Calculated properties

LDA run on CuO in P42/mmc, uniaxially strained by -1.6% along [100] (remark: without LO-TO splitting) finished: top optical phonon = 554 cm-1; vs lab value: unstrained CuO (monoclinic (tenorite), C2/c): highest zone-centre phonon = 625 cm⁻¹ (powder, 300 K, Raman spectroscopy)
Tersoff (force field) run on Ge2Si in I41/amd, +1% (110) biaxial strain finished: volume = 22.0 Å³/atom
SevenNet-l3i5 (machine-learned potential) run on ZnMgGeO4 in Imma finished: volume = 10.6 Å³/atom
r2SCAN run on ordered Ta2.5Nb0.5C2 in P4/m finished: energy of formation = -0.24 eV/atom
MACE-MPA-0 (machine-learned potential) run on AuV4C2S in P-6m2 finished: volume = 11.8 Å³/atom
r2SCAN run on Pt5Ta in Cmmm, at p = 4 GPa finished: lattice constant a = 3.914 Å, lattice constant b = 11.78 Å, lattice constant c = 3.988 Å, density = 20.88 g/cm³, mean distance to the nearest neighbour = 2.728 Å, shortest distance from Ta to its first shell of neighbours = 2.708 Å
r2SCAN run on NbPtSi2 in P4/nmm (remark: without LO-TO splitting) finished: top optical phonon = 359 cm-1
PBE0 run on SnZrS2Se2 in Imm2 finished: theoretical band gap = 1.34 eV
r2SCAN run on Zn2LaBaGe2 in P-3m1 finished: volume = 25.3 Å³/atom
HSE06 run on Pt5Rh in P4/mmm finished: density of states within about 0.4 eV of the Fermi level = 1.167 states/eV per atom
PET-OMat-S (machine-learned potential) run on IrLaGe in P-6m2 finished: shear modulus (Hill average) = 7.60 GPa, Young's modulus (Hill average) = 22.18 GPa, elastic constant C11 = 146.0 GPa, elastic constant C12 = 142.9 GPa, elastic constant C13 = 67.33 GPa, elastic constant C33 = 84.28 GPa
SevenNet-0 (machine-learned potential) run on Zn2Sc6CO in Fm-3m finished: energy of formation = -1.05 eV/atom
HSE06 run on Ta3SnPb2Se6 in P-62m finished: density of states within about 0.4 eV of the Fermi level = 0.351 states/eV per atom, shear modulus (Hill average) = 25.43 GPa, Young's modulus (Hill average) = 67.12 GPa, highest zone-centre vibration of the computed cell = 285.1 cm⁻¹, energy of mixing from TaSnSe2 and TaPbSe2 in the P-6m2 structure = 1.501 meV/atom, Poisson's ratio (Hill average) = 0.320
GAM run on IrAgS2 in P-3m1 (remark: doubtful) finished: mean electronic relative permittivity = 14.95, long-wavelength refractive index (mean over directions) = 3.866
HSE06 run on B4NPAs2 in P-4m2 finished: theoretical band gap = 1.25 eV
PET-OMAD-S (machine-learned potential) run on AlSc2N3 in P21/m finished: energy of formation = -1.79 eV/atom
PBEsol run on IrRh in P4/mmm finished: volume = 13.8 Å³/atom
MS-PBEl run on Nb2Hf2C3N in Pmmm finished: energy of formation = -0.94 eV/atom
PBEsol run on Sr3AsBr3 in Pm-3m (remark: without LO-TO splitting) finished: top optical phonon = 151 cm-1
PBEsol run on Zn3HgSSe2Te in Pmm2 finished: bulk modulus = 60 GPa
PBEsol run on ordered InP0.2As0.6Sb0.2 in Imm2 (remark: without LO-TO splitting) finished: top optical phonon = 291 cm-1
M06-SX run on BaAgSeF in P4/nmm, +2% uniaxial strain along [100] finished: theoretical band gap = 2.34 eV
SCAN+rVV10 run on ZnCs2F4 in I4/mmm finished: volume = 18.3 Å³/atom
PBEsol run on Ti2Pb in P63/mmc finished: theoretical band gap = 0.00 eV